First-principles data

According to r2SCAN meta-GGA, MoGd$_2$LiO$_6$ (C2/m) has a largest atomic moment of 6.85 μB, a magnetisation of 0.00 T and a lead of parallel spins over the best other order of -3 meV per magnetic atom.

According to r2SCAN meta-GGA, GdB$_9$ (P4/mmm) has a largest atomic moment of 6.96 μB, a magnetisation of 0.77 T, a size of the spin polarisation at Fermi level of 27 % and a lead of parallel spins over the best other order of 0.0 meV per magnetic atom.

According to r2SCAN+rVV10, Ta2NS2 (R-3m) (remark: the magnetic order is undecided) has a largest atomic moment of 0.17 μB, a magnetisation of 0.14 T, a size of the spin polarisation at Fermi level of 24 % and a lead of parallel spins over the best other order of 1.5 meV per magnetic atom.

At the r2SCAN meta-GGA level, cubic gadolinium aluminate shows a largest atomic moment of 6.94 μB, a magnetisation of 0.00 T and a lead of parallel spins over the best other order of -1 meV per magnetic atom. In experiments on GdAlO3 (Pnma), the ordered moment is 6.1 μB (for Gd, below 0.83 of the Néel temperature, neutron diffraction).

According to DFT (PBE), CrAlO$_3$ (R$\bar{3}$) has a largest atomic moment of 2.30 μB, a magnetisation of 0.00 T and a lead of parallel spins over the best other order of -143 meV per magnetic atom.

According to r2SCAN meta-GGA, TcTiSi (P$\bar{6}$2m) has a largest atomic moment of 0.20 μB, a magnetisation of 0.10 T, a size of the spin polarisation at Fermi level of 1 % and a lead of parallel spins over the best other order of 5 meV per magnetic atom.

According to r2SCAN+U, Fe$_2$Sr$_2$O$_5$ (I$\bar{4}$2m) has a largest atomic moment of 3.71 μB, a magnetisation of 0.00 T and a lead of parallel spins over the best other order of -239 meV per magnetic atom. Measurements on Fe2Sr2O5 (Pnma) find an ordered moment of 4.5 μB (for Fe, 77 K).

According to r2SCAN+U, WCrO$_4$ (Cmmm) has a largest atomic moment of 2.44 μB and a magnetisation of 0.00 T.

At the r2SCAN+U level, FeIn3O6 (P-6m2) shows a largest atomic moment of 3.89 μB, a magnetisation of 0.00 T and a lead of parallel spins over the best other order of -155 meV per magnetic atom.

According to r2SCAN meta-GGA, K$_2$CoC$_2$O$_6$ (R$\bar{3}$m) has a largest atomic moment of 2.59 μB, a magnetisation of 0.00 T and a lead of parallel spins over the best other order of -12 meV per magnetic atom.

According to r2SCAN meta-GGA, MnCeAsO (P4/nmm) has a largest atomic moment of 3.83 μB and a magnetisation of 0.00 T. Measurements on it find an ordered moment of 3.32 μB (for Mn, 2 K, neutron powder diffraction).

According to r2SCAN+U, MnVO4 (Cc) has a largest atomic moment of 3.29 μB, a magnetisation of 0.74 T and a lead of parallel spins over the best other order of 2 meV per magnetic atom.

According to r2SCAN meta-GGA, ferric phosphate (FePO$_4$) (P1) has a largest atomic moment of 3.76 μB, a magnetisation of 0.00 T and a lead of parallel spins over the best other order of -25 meV per magnetic atom. When FePO4 (Pnma) is measured, the ordered moment is 4.15 μB (for Fe, at 2 K, by neutron diffraction, on a powder).

At the r2SCAN meta-GGA level, N$_2$H$_8$NaCrF$_6$ (Fm$\bar{3}$m) shows a largest atomic moment of 2.38 μB, a magnetisation of 0.23 T and a lead of parallel spins over the best other order of 0.0 meV per magnetic atom.

According to r2SCAN meta-GGA, OsCr$_2$V$_3$Si$_2$ (C2) has a largest atomic moment of 0.91 μB, a magnetisation of 0.08 T and a size of the spin polarisation at Fermi level of 4 %.

According to DFT (PBE), MnNi3C (Pm-3m, #221) has a largest atomic moment of 4.00 μB, a magnetisation of 1.15 T, a size of the spin polarisation at Fermi level of 75 % and a lead of parallel spins over the best other order of 32 meV per magnetic atom.

According to DFT (PBE), Ag$_2$MgGd (Fm$\bar{3}$m) has a largest atomic moment of 7.02 μB, a magnetisation of 0.00 T, a size of the spin polarisation at Fermi level of 0.0 % and a lead of parallel spins over the best other order of -2 meV per magnetic atom.

At the r2SCAN meta-GGA level, CoVSb (F$\bar{4}$3m) shows a largest atomic moment of 1.56 μB, a magnetisation of 0.24 T and a size of the spin polarisation at Fermi level of 100 %. In the lab, it shows a saturation moment per atom of 0.06 μB (C1b, annealed at 850 C, weak itinerant ferromagnet, static magnetization).

According to r2SCAN meta-GGA, TcCa$_2$As$_2$ (Ibam) has a largest atomic moment of 1.68 μB, a magnetisation of 0.00 T and a lead of parallel spins over the best other order of -186.4 meV per magnetic atom.

At the r2SCAN meta-GGA level, Ir$_2$NiMn (P4/mmm) shows a largest atomic moment of 3.25 μB, a magnetisation of 0.00 T, a size of the spin polarisation at Fermi level of 0.0 % and a lead of parallel spins over the best other order of -195 meV per magnetic atom.

At the r2SCAN meta-GGA level, SrNiMnN2 (Pmmn) shows a largest atomic moment of 3.10 μB, a magnetisation of 0.00 T, a size of the spin polarisation at Fermi level of 0.0 % and a lead of parallel spins over the best other order of -81.6 meV per magnetic atom.

According to r2SCAN meta-GGA, NiCsO$_2$ (Cmce) has a largest atomic moment of 1.68 μB, a magnetisation of 0.00 T and a lead of parallel spins over the best other order of -142 meV per magnetic atom.

At the r2SCAN meta-GGA level, manganese pyrovanadate (Mn$_2$V$_2$O$_7$) (C2/m) shows a largest atomic moment of 3.81 μB, a magnetisation of 0.00 T and a lead of parallel spins over the best other order of -41 meV per magnetic atom. In the lab, Mn2V2O7 (alpha, triclinic, P-1) shows an ordered moment of 5.19 μB (single crystal, for Mn, 4 K, single-crystal neutron diffraction refinement).

At the r2SCAN+rVV10 level, Co2FeSe4 (C2/m) shows a largest atomic moment of 3.03 μB, a magnetisation of 0.00 T, a size of the spin polarisation at Fermi level of 0.0 % and a lead of parallel spins over the best other order of -43 meV per magnetic atom.

At the r2SCAN meta-GGA level, strontium nickelate (SrNiO$_3$) (I4/mcm) shows a largest atomic moment of 0.63 μB, a magnetisation of 0.00 T, a size of the spin polarisation at Fermi level of 100 % and a lead of parallel spins over the best other order of 29 meV per magnetic atom.

According to r2SCAN meta-GGA, Ru$_4$CeB$_4$ (P4$_2$/n) has a largest atomic moment of 0.53 μB, a magnetisation of 0.00 T, a size of the spin polarisation at Fermi level of 0.0 % and a lead of parallel spins over the best other order of -5 meV per magnetic atom.

At the DFT (PBE) level, PtPuLi (P6$_3$/mmc) shows a largest atomic moment of 4.91 μB, a magnetisation of 0.00 T, a size of the spin polarisation at Fermi level of 0.0 % and a lead of parallel spins over the best other order of -13 meV per magnetic atom.

At the r2SCAN meta-GGA level, Ba2Cr3RuAs4 (C2/m) shows a largest atomic moment of 3.16 μB, a magnetisation of 0.00 T, a size of the spin polarisation at Fermi level of 0.0 % and a lead of parallel spins over the best other order of -29 meV per magnetic atom.

At the r2SCAN meta-GGA level, CaRuRhP2 (P4/nmm) (remark: the magnetic order is undecided) shows a largest atomic moment of 0.31 μB, a magnetisation of 0.06 T, a size of the spin polarisation at Fermi level of 29 % and a lead of parallel spins over the best other order of 0.4 meV per magnetic atom.

At the r2SCAN meta-GGA level, MnCaGe (Amm2) shows a largest atomic moment of 4.16 μB, a magnetisation of 0.00 T and a lead of parallel spins over the best other order of -224 meV per magnetic atom. Experiment gives MnCaGe (P4/nmm) an ordered moment of 3.34 μB (powder, for Mn, neutron diffraction).

According to r2SCAN meta-GGA, Ba3SrTi2Re2O12 (P4/mmm) has a largest atomic moment of 1.11 μB, a magnetisation of 0.00 T, a size of the spin polarisation at Fermi level of 0.0 % and a lead of parallel spins over the best other order of -349 meV per magnetic atom.

According to r2SCAN meta-GGA, CoMg$_4$O$_5$ (I4/m) has a largest atomic moment of 2.52 μB and a magnetisation of 0.00 T.